Computed values

1. ordered AlSb0.5As0.5 (P-4m2), P-4m2 ordered phase: PBEsol computed band gap 0.62 eV
2. NaAuBr2 (R-3m), on the lattice of AgAuBr2: r²SCAN computed band gap 1.37 eV
3. GaAlO3 (R3c): PBE computed band gap 3.90 eV; vs expt.: GaAlO3 (alloy, R-3c): band gap = 6.45 eV (film, XPS energy-loss onset)
4. ordered Cd0.5Zn0.5S (P-4m2), biaxially strained by +0.75% in the (001) plane: HSE06@PBE computed band gap 2.52 eV
5. ordered Ge0.25Si0.75O2 (P312), P312-type order, 50% pairs of dissimilar atoms: PBE computed band gap 4.74 eV
6. Bi2 Sb4 Se2 Te7 (C2/m), +2.4% [010] uniaxial strain: PBE0 (remark: doubtful: the step to a band edge, which was taken from another method's bands, may not hold here) computed band gap 0.00 eV
7. diopside (calcium magnesium metasilicate), +1.5% [010] uniaxial strain, lateral dimensions fixed: PBE computed band gap 4.90 eV
8. Mo3TaS6Se2 (P3m1), -4.5% biaxial strain in the (0001) plane: SCAN computed band gap 0.00 eV